DFT results

Task: estimate the DFT (LDA) result for IrFe3Ti4 [P4/mmm].
Answer: theoretical bandgap energy 0.00 eV

Task: estimate the SCAN+rVV10 result for Ca2Mn2SbAsH2 [P21/m] (2 + 2 superlattice) (remark: not the ground state; doubtful: it includes the strain energy of another functional's geometry).
Answer: heat of formation -0.57 eV per atom

Q: What does rev-vdW-DF2 give for NbS2 [R-3m]?
A: The cell volume per atom is 19.5 Å³ per atom.

Q: What does MACE-MPA-0 (machine-learned potential) give for PbSnCdCa4 [R-3m] (2 + 2 superlattice)?
A: The heat of formation is -0.53 eV per atom.

Task: estimate the DFT-PBEsol result for Rb4CuAgP2 [C2/m] (1 + 1 superlattice).
Answer: theoretical bandgap energy 1.05 eV

Q: What does DFT-r2SCAN give for In2O3 [P-3m1]?
A: The cell volume per atom is 12.4 Å³ per atom.
Measurements on In2O3 (R-3c) find a volume of 12.61 Å³/atom (diffraction).

Q: What does DFT-PBEsol give for Hf3N [R-3c]?
A: The theoretical bandgap energy is 0.00 eV.

Q: What does DFT-r2SCAN give for Ti2SeS [P-3m1] (4 + 4 superlattice)?
A: The theoretical bandgap energy is 0.00 eV.